Simulation summary

According to DFT (r2SCAN), the lead zirconium tin oxide Pb$_{3}$Zr$_{2}$SnO$_{9}$ (space group P4/mmm) (at 4 GPa) has a lattice constant a of 4.114 Å, a lattice constant c of 12.27 Å, a density of 8.535 g/cm³, a mean distance to the nearest neighbour of 2.210 Å and a mean distance from the Pb site to its 12 nearest neighbours of 2.903 Å.
At the DFT-PBEsol level, SrLaGaO$_{4}$ (strontium lanthanum gallate) (space group I4mm) (biaxially strained by -0.75% in the (110) plane) shows a lattice constant a of 3.838 Å, a lattice constant c of 12.39 Å, a density of 6.557 g/cm³, a mean distance to the nearest neighbour of 2.093 Å, a shortest distance from La to its first shell of neighbours of 2.340 Å and a longest distance from La to its first shell of neighbours of 2.749 Å. When unstrained SrLaGaO4 (K2NiF4 type, I4/mmm) is measured, the density is 6.388 g/cm³.
At the DFT (LDA) level, Cd$_{2}$SSe (space group P4/mmm) (at 4 GPa) shows a lattice constant a of 3.809 Å, a lattice constant c of 5.396 Å, a density of 7.125 g/cm³, a mean distance to the nearest neighbour of 2.693 Å, a shortest distance from Cd to its first shell of neighbours of 2.693 Å and a longest distance from Cd to its first shell of neighbours of 2.698 Å.
At the DFT-PBEsol level, rock-salt tantalum(IV) carbide (space group Fm$\bar{3}$m) (under uniaxial strain of -2% in the [111] direction) shows a lattice constant a of 4.430 Å, a density of 14.74 g/cm³, a mean distance to the nearest neighbour of 2.215 Å, a shortest distance from Ta to its first shell of neighbours of 2.215 Å, a longest distance from Ta to its first shell of neighbours of 2.215 Å and a mean transverse strain of 0.594 %. As measured, unstrained TaC (Fm-3m) has a = 4.455 Å. As measured, unstrained TaC (cubic, Fm-3m) has a density of 14.65 g/cm³ (single crystal, 298 K).